formula & symmetry & case & experimental value & theory & volume [Å³ per atom] \\
\hline
KYBiTaO$_{6}$ & P4mm, #99 & - & - & PBE+D3(BJ) & 15 \\
Ge$_{5}$HfN$_{8}$ & I$\bar{4}$, #82 & - & - & PBEsol & 12 \\
InN (indium nitride) & P$\bar{6}$m2, #187 & - & InN (P63mc): volume 15.39 Å³/atom (diffraction) & GFN1-xTB (tight binding) & 15 \\
NbN (niobium nitride) & I4$_{1}$md, #109 & -2% biaxial strain in the (100) plane & unstrained NbN (Fm-3m): volume 10.52 Å³/atom (diffraction) & PBE & 11 \\
Mg$_{2}$ZnO$_{3}$ (magnesium zinc oxide) & P$\bar{3}$m1, #164 & +1% uniaxial strain along [0001] & - & PET-OMAD-S (machine-learned potential) & 10 \\
Cd$_{4}$S$_{2}$SeTe & P4mm, #99 & - & - & rev-vdW-DF2 & 23 \\
In5GaNAs5 & Cm & +0.75% uniaxial strain along [001] & - & PBEsol & 25 \\
InCuO (indium copper oxide) & Cmme, #67 & - & - & r²SCAN & 18 \\
Y$_{2}$MoCrO$_{7}$ (yttrium molybdenum chromium oxide) & Imma, #74 & - & - & PBE+U & 12 \\
Sc$_{2}$TaNbO$_{8}$ (scandium tantalum niobium oxide) & P2, #3 & +2.4% uniaxial strain along [100] & - & MACE-MPA-0 (machine-learned potential) & 12 \\
LiNi$_{2}$S$_{4}$ (lithium nickel sulfide) & Fd$\bar{3}$m, #227 & - & - & LDA & 15 \\
GaInO$_{3}$ (gallium indium oxide) & C2/m, #12 & at 6 GPa & GaInO3 (P63/mmc) at ambient pressure: volume 11.42 Å³/atom (diffraction) & PET-OMAD-S (machine-learned potential) & 11 \\
ScAlN$_{2}$ (scandium aluminum nitride) & Cm, #8 & +1.5% uniaxial strain along [001] & - & PBE & 12 \\
Cs2NiF5 & C2/m & - & - & PBE+U & 19 \\
wurtzite CdS & P6$_{3}$mc, #186 & - & volume 25.12 Å³/atom (diffraction) & PBE & 26 \\
Al$_{2}$B$_{2}$N$_{3}$Sb & P3m1, #156 & - & - & PBE+D3(BJ) & 14 \\
LaTaO$_{4}$ (lanthanum tantalum oxide) & I$\bar{4}$m2, #119 & -0.5% uniaxial strain along [110] & unstrained LaTaO4 (Cmc21): volume 13.63 Å³/atom (diffraction) & PET-MAD-S 1.6 (machine-learned potential) & 16 \\
delafossite YCuO$_{2}$ & R$\bar{3}$m, #166 & - & - & SevenNet-0 (machine-learned potential) & 16 \\
Ti$_{2}$P$_{2}$As$_{3}$Br$_{3}$ & Cm, #8 & - & - & PBE+D3(BJ) & 22 \\
MgB$_{12}$C$_{2}$ & R$\bar{3}$m, #166 & - & - & PBEsol & 8 \\
TiNb$_{4}$VN$_{6}$ (titanium niobium vanadium nitride) & Pmm2, #25 & at 12 GPa & - & r²SCAN & 10 \\
BiSbSe$_{2}$ & P3m1, #156 & - & - & PBE+D3(BJ) & 28 \\
ZnGeN$_{2}$ & R$\bar{3}$m, #166 & - & ZnGeN2 (Pna21): volume 11.40 Å³/atom (diffraction) & PBE+D3(BJ) & 10 \\
InGaAlSb3 & P3m1 & +2.4% uniaxial strain along [11-20] & - & MACE-MPA-0 (machine-learned potential) & 32 \\
cinnabar-type CdTe & P3$_{1}$21, #152 & +1.5% biaxial strain in the (0001) plane & unstrained CdTe (F-43m): volume 34.01 Å³/atom (diffraction) & PBE & 32 \\
Ga2AlP3 & I-4m2 & -1% biaxial strain in the (110) plane & - & PBEsol & 20 \\
Hf$_{2}$ZrN$_{2}$ (hafnium zirconium nitride) & R3m, #160 & - & - & SevenNet-0 (machine-learned potential) & 14 \\
Rh$_{2}$ZnGe$_{3}$ (rhodium zinc germanide) & Fmm2, #42 & - & - & PBE & 16 \\
intermetallic Ta$_{3}$Al & Pm$\bar{3}$n, #223 & - & - & r²SCAN & 17 \\
Ti$_{2}$Ni$_{2}$GaP (titanium nickel gallium phosphide) & R3m, #160 & - & - & PBE & 15 \\
SnGe (tin germanide) & Pmma, #51 & -1.6% uniaxial strain along [100] & - & GFN1-xTB (tight binding) & 28 \\
WMoSe$_{6}$ (tungsten molybdenum selenide) & P2$_{1}$, #4 & - & - & PBEsol & 25 \\